Computed values

Formula  Space group  Method  Mean intraband plasma frequency [eV]  lab value
Zr3GaC  Pm-3m  r²SCAN, from the Fermi surface  3.42  -
HfAg3  Pmmn  r²SCAN, from the Fermi surface  4.12  -
Lu2NiSn2  C2/m  r²SCAN+rVV10, from the Fermi surface  2.91  -
δ-NbN  -  r²SCAN, from the Fermi surface  9.72  NbN (Fm-3m): plasma energy 8.89 eV (film, Drude-Lorentz fit to a published dielectric function)
Zr2Be2In  P4/mbm  r²SCAN, from the Fermi surface  3.17  -
Hf4BN3  Pm-3m  r²SCAN, from the Fermi surface  5.73  -
Sc2SeS  R-3m  r²SCAN, from the Fermi surface  3.86  -
Hf2TiN  P63/mmc  r²SCAN, from the Fermi surface  3.40  -
Ti3In2  R-3m  r²SCAN, from the Fermi surface  1.88  -
Hg2SiF5  P21/m  r²SCAN+rVV10, from the Fermi surface  3.44  -
Bi3Sb2Te2  C2/m  r²SCAN+rVV10, from the Fermi surface  2.79  -
Pd4Au3Ga  I4/mmm  r²SCAN+rVV10, from the Fermi surface  4.13  -
Rh2Ge  Pnma  r²SCAN, from the Fermi surface  2.94  -
YPt2Ge  Pnma  r²SCAN, from the Fermi surface  2.68  -
HfZrPt6  P63/mmc  r²SCAN, from the Fermi surface  2.12  -
KSrN4  I41/amd  r²SCAN+rVV10, from the Fermi surface  1.79  -
Sn5SbTe4  R-3m  r²SCAN+rVV10, from the Fermi surface  3.67  -
MgTi2O4  Cmcm  r²SCAN+rVV10, from the Fermi surface  2.50  -
Y2Ni2Sn  Immm  r²SCAN+rVV10, from the Fermi surface  3.58  -
3R-CaGe2  -  r²SCAN, from the Fermi surface  1.87  -
ZrGeSb  P4/nmm  r²SCAN+D4, from the Fermi surface  4.48  -
Ba2Ga  C2/m  r²SCAN, from the Fermi surface  1.80  -
Ca3Pd2  I4/mmm  r²SCAN+rVV10, from the Fermi surface  3.93  -
Ca2Pd3Au  R-3m  r²SCAN, from the Fermi surface  4.26  -